Computed values

Sr2MoO5 (space group I4mm) / GW (G0W0 from HSE06) / computed minimum direct band gap 5.524 eV
MnPtSi2 (space group P21) / SOGGA / N(E) within ~0.2 eV of E_F 0.307 states/eV per atom / spin polarization near E_F -36.97 % / largest atomic spin magnetic moment 1.127 μ_B
iron(II) sulfide (FeS) (space group P63/mmc) / LAK / volume per atom 13.4 Å³/atom [experiment: FeS (P-62c): volume 15.09 Å³/atom (diffraction)]
Ba2SrCu3As3 (space group R32), R32 order with 58% unlike pairs / HSE12s (remark: doubtful: it includes the strain energy of another functional's geometry) / E − E(R32 order, 67% unlike pairs) -1.378 meV per atom
Mn2Au3Al (space group P4mm) / PET-OMat-S (machine-learned potential) / elastic constant C44 44.44 GPa / Poisson's ratio (Voigt–Reuss–Hill average) 0.408
C2H7N3O2 (space group P-1), at 2 GPa / rVV10 / minimum optical phonon frequency ω_min at the Γ point (imaginary modes negative) 80.61 cm-1
ordered Ga0.5Al0.5P0.5As0.5 (space group Pmm2) / DFT (PBEsol) (remark: without LO-TO splitting) / maximum zone-center phonon frequency (no LO-TO splitting) 423 cm-1
Pd5Al3 (space group Cmmm) / EAM (force field) (remark: doubtful: it relaxed to a cell whose proportions differ from the given one's by over 8%) / G_Hill 40.63 GPa / Hill-averaged Young's modulus 110.8 GPa / Poisson's ratio (Voigt–Reuss–Hill average) 0.364 / polycrystalline longitudinal sound velocity 4.799 km s⁻¹ / v_t (polycrystal) 2.218 km s⁻¹ / Θ_D (elastic) 298.9 K
ordered Sr0.5Ca1.5IrAgN (space group Pmma) / HSE06 hybrid DFT / computed E_g 0.00 eV
ordered AsGaS1.5Te1.5 (space group R3m), +1% biaxial strain in the (0001) plane, other dimensions held / r2SCAN+rVV10 / average nearest-neighbour interatomic distance 2.660 angstrom / minimum first-shell distance around S 2.456 angstrom / maximum first-shell S–neighbour separation r_max 2.779 angstrom
Mg2Cu3Si (space group R-3m) / MS-PBEl / N(E) within ~0.2 eV of E_F 0.251 states/eV per atom
KCdCrBr6 (space group P312), -1% biaxial strain in the (0001) plane / HLE17 / computed E_g 1.63 eV
ordered Mg0.25Hg0.25Zn0.5Te (space group Amm2), +2% biaxial strain in the (010) plane / MN12-SX / computed minimum direct band gap 1.149 eV
AgCu2SnSe4 (space group I-42m) / SCAN+rVV10 (remark: doubtful: it includes the strain energy of another functional's geometry) / formation energy from the elements -0.24 eV atom⁻¹
C18H16S2 (space group P21/c), at 4.5 GPa / TASK / effective mass of electrons 2.39 m₀
Ti2Co3Al (space group P4/mmm) / DFT (PBEsol) / computed E_g 0.00 eV